{"formula": "Zn2BaPAs", "sg": "P4mm, no. 99", "xc": "rev-vdW-DF2", "D(E) averaged from about 0.2 eV below to about 0.2 eV above E_F [states/eV per atom]": 0.063}
{"formula": "ordered Hf0.5Zr0.5H2", "sg": "P4/mmm, no. 123", "xc": "r2SCAN meta-GGA", "remark": "doubtful: the cells may differ in a second way, such as a distortion that only some of them made, so their differences needn't come from the stated change", "D(E) averaged from about 0.4 eV below to about 0.4 eV above E_F [states/eV per atom]": 0.198, "energy relative to the R-3m ordering [meV per atom]": -8.121}
{"formula": "rock-salt tantalum monocarbide", "xc": "DFT-LDA", "volume per atom [A^3/atom]": 10.7, "measured": "volume 11.04 Å³/atom (diffraction)"}
{"formula": "CoPdNi", "sg": "P3m1", "case": "-3% biaxial strain in the (11-20) plane", "xc": "GGA-PBE", "total magnetic moment per atom [μB per atom]": 0.92}
{"formula": "beta-tin(II) sulfide", "case": "-2.4% uniaxial strain along [001]", "xc": "rev-vdW-DF2", "energy difference ΔE with respect to the unstrained lattice [meV per atom]": 2.971, "applied uniaxial stress (σ > 0 for tension) [GPa]": -1.614}
{"formula": "CdZnGa4O8", "sg": "F-43m", "case": "+3% uniaxial strain along [001], other dimensions held", "xc": "GGA-PBEsol", "energy difference ΔE with respect to the unstrained lattice [meV per atom]": 5.540, "applied uniaxial stress (σ > 0 for tension) [GPa]": 6.378}
{"formula": "L12 Zn3Mn", "sg": "Pm-3m, no. 221", "case": "on the lattice of VZn3", "xc": "SevenNet-l3i5 (machine-learned potential)", "Hill shear modulus [GPa]": 24.29, "Young's modulus (Voigt–Reuss–Hill average) [GPa]": 67.28, "elastic stiffness coefficient c11 [GPa]": 111.7, "elastic stiffness coefficient c12 [GPa]": 90.31, "elastic stiffness coefficient c44 [GPa]": 41.72, "Poisson's ratio from the Hill-averaged bulk and shear moduli": 0.385}
{"formula": "ScPb2NbO6 (scandium lead niobium oxide)", "sg": "Amm2, no. 38", "xc": "GGA-PBE", "lattice parameter a [Å]": 8.110, "unit cell dimension b [Å]": 5.889, "c-axis length [Å]": 6.023, "ρ [g/cc]": 7.484, "mean NN distance [Å]": 2.043, "minimum distance from Sc to its nearest neighbors [Å]": 2.035}
{"formula": "half-Heusler PtTiGe", "sg": "F-43m, no. 216", "xc": "GGA-PBE", "ΔE_f [eV per atom]": -0.87}
{"formula": "ScLuSi2O7", "sg": "C2/m, no. 12", "case": "C2 order with 67% unlike pairs", "xc": "r2SCAN meta-GGA", "average electron effective mass [mₑ]": 2.29}
{"formula": "orthorhombic perovskite GaYO3", "xc": "TPSS", "remark": "doubtful: it includes the strain energy of another functional's geometry", "ΔE_f [eV per atom]": -2.82}
{"formula": "SrAu2As2 (strontium gold arsenide)", "sg": "P4/nmm, no. 129", "xc": "WC", "D(E) averaged from about 0.2 eV below to about 0.2 eV above E_F [states/eV per atom]": 0.399}
{"formula": "ordered Hf0.75Zr0.25O2", "sg": "P-4m2, no. 115", "xc": "r2SCAN meta-GGA", "average electron effective mass [mₑ]": 1.07}
{"formula": "ordered Na0.6K0.4F", "sg": "R-3m, no. 166", "xc": "SevenNet-l3i5 (machine-learned potential)", "lowest zone-center optical phonon frequency (negative if imaginary) [1/cm]": 63.63}
{"formula": "nickel monoaluminide", "sg": "Pm-3m, no. 221", "case": "on the lattice of PdAl", "xc": "r2SCAN meta-GGA", "mean NN distance [Å]": 2.643, "average Ni-site bond length (8 nearest neighbors) [Å]": 2.643}
{"formula": "ordered InSb0.2As0.8", "sg": "Cm, no. 8", "xc": "SevenNet-l3i5 (machine-learned potential)", "volume per atom [A^3/atom]": 30.9}